First-principles data

Task: estimate the r2SCAN meta-GGA result for hexagonal O2Sc2Se [#194].
Answer: net spin moment 0.00 μB per atom

Task: estimate the r²SCAN+rVV10 result for rhombohedral calcium nitride bromide [#166].
Answer: incompressibility 64 GPa

Task: estimate the a learned potential, on a structure that the potential relaxed and DFT didn't result for hexagonal MnSbTi [#186].
Answer: volume of the MLFF-optimized structure without DFT optimization 18.18 Å³/atom, ΔE_f with both energy and relaxation from an ML potential instead of DFT -0.206 eV atom⁻¹ and MLIP energy above competing phases (MLIP-relaxed structure, no DFT relaxation) 169 meV/atom

Task: estimate the HSE06 hybrid DFT result for CaMg3CdTe5 [R3m].
Answer: calculated E_g (direct) 2.43 eV

Q: What does r²SCAN+rVV10 give for monoclinic ordered Np2Se3.5S1.5 [#6]?
A: The ρ is 8.55 g/cm³, the cohesive energy (E_coh) is 4.90 eV atom⁻¹ and the D(E_F) is 0.52 per eV per atom.

Q: What does r²SCAN+rVV10 give for orthorhombic cesium platinide [#62]?
A: The ρ is 6.77 g/cm³ and the cohesive energy (E_coh) is 2.67 eV atom⁻¹.

Q: What does HSE06+D3 give for tetragonal AuCsO [#139]?
A: The volume per atom is 25.6 Å³/atom.
Experimentally, AuCsO (I4/mmm) has a volume of 26.54 Å³/atom (diffraction).

Task: estimate the r2SCAN meta-GGA result for monoclinic Al2CaLa [#11].
Answer: calculated VBM–CBM gap 0.00 eV

Q: What does r²SCAN+U give for tetragonal FeO4Ru [#109]?
A: The formation enthalpy is -1.39 eV atom⁻¹.

Task: estimate the r2SCAN meta-GGA result for hexagonal Ca3Mg3Sb4 [#186].
Answer: net spin moment 0.00 μB per atom

Task: estimate the HSE06 hybrid DFT result for triclinic Br2I3Nb [#2].
Answer: calculated VBM–CBM gap 1.63 eV

Q: What does r2SCAN meta-GGA give for rhombohedral Eu2IN [#166]?
A: The largest atomic magnetic moment is 6.69 Bohr magnetons, the magnetization is 1.64 T, the magnitude of the spin polarisation P at the Fermi energy is 100 % and the magnetic energy difference ΔE = E_other − E_FM (lowest-energy other order) is 3 meV per magnetic atom.

Q: What does HSE06 hybrid DFT give for Mg3O(CN2)2 [R3m]?
A: The calculated VBM–CBM gap is 4.00 eV.

Task: estimate the r2SCAN meta-GGA result for MnPt5P [P4/mmm].
Answer: net spin moment 0.67 μB per atom
In experiments on it, the saturation moment per atom is 0.6414 μB (layered tetragonal, single crystal, in a saturating field, 2 K, magnetisation).

Task: estimate the r2SCAN meta-GGA result for Li4ZnBeO4 [C2].
Answer: formation enthalpy -2.05 eV atom⁻¹

Task: estimate the HSE06 hybrid DFT result for monoclinic Ba2NdO6Ta [#12] (remark: 4f levels left out).
Answer: calculated VBM–CBM gap 5.16 eV

Q: What does r²SCAN+rVV10 give for Cs2SrCaBr6 [C2/m]?
A: The volume per atom is 36.5 Å³/atom.

Task: estimate the PBEsol, at 300 K with vibrations result for tetragonal calcium fluoroberyllate [#88].
Answer: PBEsol volume at room temperature including vibrational effects 11.01 Å³/atom

Q: What does vdW-DF-cx give for trigonal Bi3STe2 [#164]?
A: The net spin moment is 0.00 μB per atom.

Q: What does r²SCAN with spin-orbit coupling in second variation give for Sr2FeOsO6 [P4/mmm]?
A: The MCA constant K at the r²SCAN level is 4.87 MJ/m³, the magnetocrystalline anisotropy energy per magnetic atom (r2SCAN) is 1.863 meV and the orbital moment m_L of the most magnetic atom calculated with r²SCAN is 0.015 Bohr magnetons.

Q: What does r2SCAN meta-GGA give for monoclinic aluminum arsenate [#13]?
A: The formation enthalpy is -2.14 eV atom⁻¹.
Experiment gives AlAsO4 (P3121) a formation enthalpy of -1431.1 kJ/mol (298.15 K).

Task: estimate the PBEsol+DMFT at 600 K with a fixed double counting, paramagnetic result for hexagonal Co3Cu2Y [#191] (double counting: fixed, kelvin: 600).
Answer: DMFT-calculated electronic gap of the paramagnet 0.0 eV, m*/m_band (DMFT) 2.5, DMFT-calculated electronic heat capacity coefficient per f.u. 103.9 mJ/(mol K²), maximum persistent local magnetic moment along one axis in the paramagnetic state (DMFT) 0.8 Bohr magnetons and maximum root-mean-square z component of the instantaneous local moment in DMFT 1.59 Bohr magnetons

Q: What does r2SCAN meta-GGA give for K3SrGaSn3 [Cc]?
A: The ρ is 3.65 g/cm³ and the cohesive energy (E_coh) is 2.50 eV atom⁻¹.

Q: What does r2SCAN meta-GGA give for RbLa(CO3)2 [R-3m]?
A: The shear modulus G is 12 GPa and the elastic modulus (E) is 32 GPa.